Computed values

crystal  symmetry  system  method  remark  result  expt.
ZrAu3  Pmmn  -  rev-vdW-DF2  -  electronic DOS in a window of about ±0.2 eV centered on the Fermi energy 0.511 states/eV per atom  -
CsLaCdSe3  Cmcm  -  r²SCAN  -  formation enthalpy -1.7 eV per atom  -
Fe3PtNi2  P3m1  -  LDA  -  formation enthalpy 0.1 eV per atom  -
orthorhombic I4 K1 Tl3  Cmmm  -  SevenNet-0 (machine-learned potential)  -  GH 3.11 GPa; Hill Young's modulus EH 8.63 GPa; polycrystalline Poisson's ratio ν (Hill average) 0.389; aggregate compressional wave velocity VP 1.802 km/s; transverse sound velocity vt of the polycrystalline aggregate 0.768 km/s; elastic Debye temperature θD 72.29 K  -
monoclinic Ge2 Se1 Sn2 Te3  Pm  -  HSE06  -  calculated minimum vertical band gap 0.926 eV  -
tetragonal Al3 Ni1 Ru2  P4/mmm  -  r²SCAN  -  formation enthalpy -0.7 eV per atom  -
monoclinic Al1 Ga1 S2  Cm  in the AlGaSe2 lattice  vdW-DF2  -  hole effective mass mh* harmonically averaged over directions 0.831 m_e  -
tetragonal Bi2 Ca2 Cs1 Rb1  P4mm  -  r2SCAN+D3(BJ)  -  CBM effective mass 0.19 m_e  -
rock-salt InAs  Fm-3m  3 GPa  MS1  -  atomic volume 22 Å³/atom  InAs (F-43m) at ambient pressure: volume 27.79 Å³/atom (diffraction)
orthorhombic Ru1 W1  Imma  -  BEEF-vdW  doubtful: it includes the strain energy of another functional's geometry  formation enthalpy 0.2 eV per atom  -
BaAg2SnSe4  I-42m  -  PET-MAD-S 1.6 (machine-learned potential)  -  atomic volume 28 Å³/atom  BaAg2SnSe4 (I222): volume 27.81 Å³/atom (298 K, diffraction)
TaNbVWTe8  Cm  -  r²SCAN  -  electronic DOS in a window of about ±0.4 eV centered on the Fermi energy 0.393 states/eV per atom; electron spin polarization in an energy window around EF -5.18 %; maximum spin magnetic moment on a single atom 1.612 μB  -